Computed values

ScPtAuAl (space group F-43m) was studied in MACE-MPA-0 (machine-learned potential), where its shear modulus (Hill average) equals 13.35 GPa, its Young's modulus (Hill average) equals 38.74 GPa, its elastic constant C11 equals 140.0 GPa, its elastic constant C12 equals 126.9 GPa, its elastic constant C44 equals 21.47 GPa and its Poisson's ratio (Hill average) equals 0.451.
Cd2SnHg3Te6 (space group Cm, No. 8) (at 6 GPa) was studied in PET-OMAD-S (machine-learned potential), where its volume equals 25.1 Å³ per atom.
Within MACE-MPA-0 (machine-learned potential), MgPd6Ga (space group P4/mmm, No. 123) is found to have a shear modulus (Hill average) of 38.16 GPa, a Young's modulus (Hill average) of 103.7 GPa, an elastic constant C11 of 144.2 GPa, an elastic constant C12 of 111.2 GPa, an elastic constant C13 of 110.5 GPa and an elastic constant C33 of 147.7 GPa.
La8As2Te4SeS (space group C2/m, No. 12) was studied in PET-OMat-S (machine-learned potential), where its lowest optical phonon at the zone centre (negative if imaginary) equals 58.92 cm⁻¹.
TiSi2O6 (space group C2) was studied in r2SCAN meta-GGA, where its lattice constant a equals 9.318 Å, its lattice constant b equals 4.913 Å, its lattice constant c equals 5.636 Å, its density equals 2.575 g/cm³, its mean distance to the nearest neighbour equals 1.640 Å and its β of the conventional cell equals 91.03 °.
Y2Ni2Al (space group Immm) was studied in MACE-MPA-0 (machine-learned potential), where its volume equals 19.1 Å³ per atom.
Within rSCAN, Sn3Sb4 (space group P-43m, No. 215) (at 2 GPa) (remark: doubtful: the gap is so narrow that the bands may be crossed or inverted) is found to have a calculated smallest direct gap of 0.145 eV.
CuCd2AlTe4 (space group I-42m) was studied in r2SCAN meta-GGA, where its elastic constant C13 equals 39.36 GPa, its elastic constant C33 equals 64.43 GPa, its elastic constant C44 equals 25.22 GPa, its Poisson's ratio (Hill average) equals 0.323, its longitudinal speed of sound in a polycrystal equals 3.616 km/s and its transverse speed of sound in a polycrystal equals 1.849 km/s.
Sc4C (space group Cmce, No. 64) was studied in WC, where its density of states within about 0.2 eV of the Fermi level equals 1.746 states/eV per atom.
Within PET-MAD-S 1.6 (machine-learned potential), Rb2GeBr3Cl2I (space group P1, No. 1) is found to have a bulk modulus of 13 GPa.
Within DFT (PBEsol), Pd2Ga3 (space group P63/mmc, No. 194) is found to have a formation energy of -0.45 eV per atom.
Within PET-OMAD-S (machine-learned potential), ZnIrBr6 (space group P3, No. 143) is found to have a volume of 25.5 Å³ per atom.
inverse spinel Mg2TiO4 (space group Imma) was studied in vdW-DF-cx, where its mean electron effective mass equals 1.46 electron masses.
Within revPBE0, Rb2CsNbO4 (space group Ama2, No. 40) (remark: doubtful: it includes the strain energy of another functional's geometry) is found to have an energy relative to the I-42m order of 17.42 meV/atom.
Within MACE-MPA-0 (machine-learned potential), ordered Ba0.5Sr0.5O (space group P-3m1, No. 164) is found to have a formation energy of -2.66 eV per atom.
Ag2Cu7 (space group P-31m, No. 162) (on the lattice of Ni2Cu7) was studied in DFT (PBEsol), where its elastic constant C33 equals 458.2 GPa, its elastic constant C44 equals 71.43 GPa, its Poisson's ratio (Hill average) equals 0.363, its longitudinal speed of sound in a polycrystal equals 6.058 km/s, its transverse speed of sound in a polycrystal equals 2.807 km/s and its elastic Debye temperature equals 422.6 K.
Ru2RhNi2Ti5 (space group R-3m, No. 166) was studied in SevenNet-l3i5 (machine-learned potential), where its formation energy equals -0.64 eV per atom.
Cr3C2 (space group Cmcm, No. 63) (+3% biaxial strain in the (001) plane) was studied in DFT (PBEsol), where its volume equals 9.0 Å³ per atom. In experiments on unstrained Cr3C2 (Pnma), the volume is 8.98 Å³/atom (diffraction).
FeRh4Si2 (space group R-3m, No. 166) was studied in OFR2, where its calculated band gap equals 0.00 eV.
Co2O (space group Pnnm, No. 58) (on the lattice of Co2N) was studied in HSE12, where its calculated band gap equals 0.00 eV.
MnFe3 (space group Fm-3m, No. 225) was studied in DFT (PBEsol), where its volume equals 10.7 Å³ per atom.
Within PBEsol+D3(BJ), zinc blende BeS (-2% biaxial strain in the (001) plane) is found to have a hole mass (harmonic mean over directions) of 0.447 m_e, an energy relative to the unstrained cell of 6.784 meV/atom and a mean in-plane stress, positive in tension of -3.765 GPa.
C10H8N2S2 (space group P21/c, No. 14) (at 4 GPa) was studied in r²SCAN+D3(BJ)-ATM, where its calculated band gap equals 2.53 eV.
anticotunnite Mg2Si (-0.8% uniaxial strain along [001]) was studied in vdW-DF-C09, where its density of states within about 0.4 eV of the Fermi level equals 0.211 states/eV per atom.
Within HSE06 hybrid DFT, UIrGa5 (space group P4/mmm, No. 123) (+1% uniaxial strain along [100]) is found to have a density of states within about 0.2 eV of the Fermi level of 0.462 states/eV per atom, an energy relative to the unstrained cell of -1.429 meV/atom and a uniaxial stress, positive in tension of 0.738 GPa.
Within HSE06 hybrid DFT, Nb3TiSi2Sn2 (space group P3m1, No. 156) is found to have a density of states within about 0.4 eV of the Fermi level of 0.406 states/eV per atom.
Ba2SrCaS4 (space group Cmmm, No. 65) was studied in HSE06 hybrid DFT, where its energy relative to the P2/m order equals 37.59 meV/atom.
Mg4In4Al (space group Cm, No. 8) was studied in PET-OMAD-S (machine-learned potential), where its bulk modulus equals 44 GPa.
Within SCAN+rVV10, Y2Pt10Zn3Ga (space group Amm2, No. 38) is found to have a density of states within about 0.4 eV of the Fermi level of 0.379 states/eV per atom.
Fe2Ni (space group Cmcm, No. 63) was studied in PBEsol+DMFT, where its largest lasting moment of a d shell in the paramagnet equals 1.688 μB, its largest instantaneous moment of a d shell equals 2.324 μB and its mass enhancement of the quasiparticles equals 3.588.
wurtzite ZnS (space group P63mc) (started as wurtzite) was studied in DFT (PBEsol), where its energy relative to the P63mc structure equals 1.96 meV/atom.
ScNbMnFe (space group P-43m, No. 215) was studied in MACE-MPA-0 (machine-learned potential), where its bulk modulus equals 121 GPa.